When Y$_{2}$O$_{3}$ (space group #167) is calculated with DFT (PBE), the V/N is 14.8 Å³ per atom. Experiment gives Y2O3 (Ia-3) a volume of 14.87 Å³/atom (diffraction). We ran r2SCAN meta-GGA on B2 NiMn and found that its V/N is 12.5 Å³ per atom. As measured, NiMn (Pm-3m) has a volume of 13.23 Å³/atom (diffraction). We ran SevenNet-l3i5 (machine-learned potential) on Pb$_{2}$HfTiO$_{6}$ (space group #225) (+0.75% biaxial strain in the (001) plane) and found that its V/N is 13.5 Å³ per atom. We ran r2SCAN meta-GGA on Mg$_{2}$Co$_{3}$Ni$_{3}$C$_{2}$ (space group #99) and found that its V/N is 10.6 Å³ per atom. We ran DFT (PBE) on ordered Mg$_{0.5}$Zn$_{0.5}$O (space group #123) (+2% uniaxial strain along [100]) and found that its V/N is 10.2 Å³ per atom. We ran r2SCAN meta-GGA on InCu$_{3}$O$_{2}$ (space group #51) and found that its V/N is 15.5 Å³ per atom. We ran PET-OMat-S (machine-learned potential) on ordered Ta$_{0.5}$Nb$_{0.5}$N (space group #8) (-1% biaxial strain in the (010) plane) and found that its V/N is 13.1 Å³ per atom. We ran DFT (PBEsol) on Rb$_{2}$HgF$_{4}$ (space group #139) (at 1.5 GPa) and found that its V/N is 19.8 Å³ per atom. When α-GeSe (space group Pnma) (-0.8% biaxial strain in the (100) plane) is calculated with DFT-LDA, the V/N is 21.0 Å³ per atom. Experiment gives unstrained GeSe (Pnma) a volume of 22.57 Å³/atom (diffraction). We ran DFT (PBEsol) on CoFe (space group #65) (at 6 GPa) and found that its V/N is 10.7 Å³ per atom. Measurements on CoFe (Pm-3m) at ambient pressure find a volume of 11.66 Å³/atom (diffraction). When PbMgS$_{2}$ (space group #160) (at 6 GPa) is calculated with SevenNet-0 (machine-learned potential), the V/N is 25.0 Å³ per atom. We ran SevenNet-l3i5 (machine-learned potential) on Ti3Co2NiSi3 (space group Amm2) (+1.5% biaxial strain in the (001) plane) and found that its V/N is 13.2 Å³ per atom. When ZrGe$_{2}$O$_{6}$ (space group #21) is calculated with rigid-ion Morse (force field), the V/N is 20.2 Å³ per atom. We ran DFT (PBEsol) on La2AuCuSe4 (space group Pma2) (-2.4% biaxial strain in the (001) plane) and found that its V/N is 22.9 Å³ per atom. We ran PET-OMAD-S (machine-learned potential) on Tl$_{2}$Te$_{5}$ (space group #87) and found that its V/N is 33.9 Å³ per atom. We ran PBE+D3(BJ) on zinc-blende GaP and found that its V/N is 20.7 Å³ per atom. Experiment gives GaP (F-43m) a volume of 20.24 Å³/atom (diffraction).